GGA-PBEsol run on SrSnWO6 (No. 149) finished: volume = 14.4 Å³ per atom
HSE run on TeN2 (No. 227) finished: lowest optical phonon at the zone centre (negative if imaginary) = -233.3 cm⁻¹
r²SCAN run on LaAuAs (No. 109) finished: density of states within about 0.2 eV of the Fermi level = 0.521 states/eV per atom
r2SCAN+rVV10 run on SnO (Pmn21), +1.5% shear strain between [100] and [010] finished: energy relative to the unstrained cell = 0.090 meV/atom, shear stress = 0.099 GPa
MS0 run on WO3 (No. 14) finished: formation energy = -2.17 eV per atom [experiment: WO3 (yellow, P21/c): formation enthalpy -840 kJ/mol (298 K)]
HSE run on CaScAu2Ga2 (No. 164) finished: volume = 20.4 Å³ per atom
HSE run on RbNa2H3 (Immm), -0.75% uniaxial strain along [001] finished: computed band gap = 4.05 eV
GGA-PBEsol run on Fe2Rh6Al3Ga (No. 107) finished: energy of mixing from FeRh3Al2 and FeRh3Ga2 in the P4/mmm structure = -0.262 meV/atom, Poisson's ratio (Hill average) = 0.306, longitudinal speed of sound in a polycrystal = 6.096 km/s, transverse speed of sound in a polycrystal = 3.222 km/s, elastic Debye temperature = 454.8 K
DFT-LDA run on GaNbO4 (No. 82) finished: formation energy = -2.49 eV per atom
DD-RSH-CAM run on LuScO2BrCl (No. 25) finished: computed smallest direct gap = 7.003 eV
r2SCAN+rVV10 run on Fe5Ru (C2/m) (remark: doubtful: it includes the strain energy of another functional's geometry) finished: formation energy = 0.01 eV per atom
GGA-PBEsol run on Al2GaBAs4 (No. 25) finished: longitudinal speed of sound in a polycrystal = 5.752 km/s, transverse speed of sound in a polycrystal = 3.318 km/s, elastic Debye temperature = 401.4 K
HSE run on Pb2HfTiO6 (No. 44) (remark: without LO-TO splitting) finished: highest zone-center phonon frequency = 808 cm⁻¹
HSE run on rhombohedral LaGaO3, at 15 GPa finished: volume = 11.0 Å³ per atom [experiment: LaGaO3 (R-3c) at ambient pressure: volume 11.91 Å³/atom (diffraction)]
DFT-LDA run on NiAuAgIn2 (No. 156) finished: formation energy = -0.04 eV per atom
SCAN+rVV10 run on Ta2Ti3Ir (No. 166) finished: density of states within about 0.2 eV of the Fermi level = 0.845 states/eV per atom
r²SCAN run on BeZn5Se6 (P3m1) finished: lowest optical phonon at the zone centre (negative if imaginary) = 34.78 cm⁻¹, mean lattice thermal conductivity at 300 K = 13.84 W/(m K), lattice thermal conductivity across the c axis at 300 K = 14.99 W/(m K), mean lattice thermal conductivity at 300 K with a single isotope of each element = 14.51 W/(m K)
r²SCAN run on Ca2EuLa3Zn3In3 (No. 44) finished: volume = 28.3 Å³ per atom
HSE run on Tl2BaSn2Te4 (No. 12) finished: lowest optical phonon at the zone centre (negative if imaginary) = 17.85 cm⁻¹
PET-OMat-S (machine-learned potential) run on CrAg3Te4 (No. 215) finished: shear modulus (Hill average) = 14.12 GPa, Young's modulus (Hill average) = 35.05 GPa, elastic constant C11 = 34.57 GPa, elastic constant C12 = 16.53 GPa, elastic constant C44 = 19.07 GPa, Poisson's ratio (Hill average) = 0.241
HSE run on NbFe2In (No. 225), -1% biaxial strain in the (110) plane (remark: without LO-TO splitting) finished: highest zone-center phonon frequency = 289 cm⁻¹
WC run on WNbMoAl (No. 99) finished: density of states within about 0.2 eV of the Fermi level = 0.891 states/eV per atom
GGA-PBEsol run on ordered ZnTe0.875S0.125 (No. 156) finished: formation energy = -0.43 eV per atom
GGA-PBEsol run on Mg2MnHgTe4 (No. 156), on the lattice of Mg2CdHgTe4 finished: net magnetic moment = 0.62 μB per atom